- ZrNbC2 (R-3m), (11-20) surface, 4.8 Å thin film: r2SCAN mean distance to the nearest neighbour 2.196 Å, distance between the film's outermost nuclei 3.182 Å, shortest distance between two atoms 2.165 Å
- W2Mo3 (C2/m), (100) surface, 12.9 Å thin film: LDA density of states within about 0.2 eV of the Fermi level 0.755 states/eV per atom
- GeSi2 (Cm), neutral Si vacancy (site 3 of 8), 24-atom supercell, Si-rich conditions: RPBE (remark: doubtful: it includes the strain energy of another functional's geometry) defect formation energy 1.91 eV
- Ge2BiSbTe5 (Cm): PBEsol (remark: doubtful: the cell and its end members may not have kept one structure) energy of mixing from Ge2Sb2Te5 and Ge2Bi2Te5 in the Cm structure 0.851 meV/atom
- MgScGaO4 (R3m): PBE0 calculated widest gap near the Fermi level 5.454 eV, calculated gap between filled and empty levels 5.454 eV
- Ti2CSi (P2_1/m): PBE density of states within about 0.2 eV of the Fermi level 0.521 states/eV per atom
- SbBN2 (P-3m1), neutral B vacancy, periodic cell with 32 atoms: LDA (remark: doubtful: the moment doesn't fit the electron count, so bands are partly filled on this k-mesh) net spin moment of the cell 1.326 μB, largest spin moment on one atom 0.475 μB
- K2MgMnF6 (C2/m), (110) surface, 6.2 Å thin film: PBE net moment 0.50 μB/atom
- beta-molybdenum monoboride (Cmcm), (001) surface, 7.7 Å thin film: MACE-MPA-0 (machine-learned potential) surface energy 3.37 J/m2
- Hf3Nb2CN4 (R-3m): PBEsol density of states within about 0.4 eV of the Fermi level 0.341 states/eV per atom
- Fe2CoNiB2 (Fmm2), (110) surface, 7.2 Å thin film: PBE density of states within about 0.2 eV of the Fermi level 0.800 states/eV per atom, spin polarisation near the Fermi level -43.65 %, largest spin moment on one atom 2.749 μB
- NbWMo2S8 (P1), P atom occupying a S lattice site (site 6 of 8), substituted fraction x = 1/16: vdW-DF-C09 (remark: doubtful: it includes the strain energy of another functional's geometry) substitution energy 2.15 eV
- HfZrSi2 (P2_1/m), (010) surface, 3.8 Å thin film: WC (remark: doubtful) density of states within about 0.2 eV of the Fermi level 0.598 states/eV per atom
- MgZnO2 (P3m1): HSE06@PBE calculated smallest direct gap 3.584 eV; vs observed: MgZnO2 (alloy, P63mc): band gap 4.5 eV (film)
- chalcopyrite zinc tin diphosphide: HSE06 calculated widest gap near the Fermi level 1.747 eV, calculated gap between filled and empty levels 1.747 eV; vs observed: band gap 1.45 eV (chalcopyrite)
- Al4N3P (P3m1), neutral N vacancy (site 1 of 3), 32-atom cell, from the pure elements: PBE (remark: doubtful: it includes the strain energy of another functional's geometry) defect formation energy 4.14 eV
- WMo3S8 (P-6m2), Bi atom occupying a S lattice site (site 1 of 4), substituted fraction x = 1/24: rVV10 substitution energy 3.02 eV
- chalcopyrite copper aluminum selenide, (110) surface, 7.9 Å thin film: PBEsol mean distance to the nearest neighbour 2.354 Å, distance between the film's outermost nuclei 6.692 Å, shortest distance between two atoms 2.309 Å
- fcc metallic silver, (001) surface, 18.2 Å thin film: PBE (remark: doubtful: it includes the strain energy of another functional's geometry) surface energy 0.75 J/m2; vs observed: Ag (Fm-3m): mean surface energy 1.14 J/m²
- PtCoO2 delafossite: PBE (remark: doubtful: the average over energy may be far from the value at the Fermi level itself, and can even change the other way) density of states within about 0.4 eV of the Fermi level 0.294 states/eV per atom
- chalcopyrite zinc silicon diarsenide, (110) surface, 7.9 Å thin film: PBE ionization energy 5.06 eV
- iron arsenide sulfide (FeAsS) (P2_1/c), (001) surface, 10.5 Å thin film: MACE-MPA-0 (machine-learned potential) surface energy 1.19 J/m2
- CdHgZn3S5 (R3m): Stillinger-Weber (force field) bulk modulus 84 GPa
- Pb3S2Se (P2/m), Bi substituting for Se, 1 in 4: PBEsol lattice constant a 7.342 Å, lattice constant b 4.219 Å, lattice constant c 10.41 Å, mean distance from the doped site to its 6 nearest neighbours 3.080 Å, change in volume per atom 1.027 %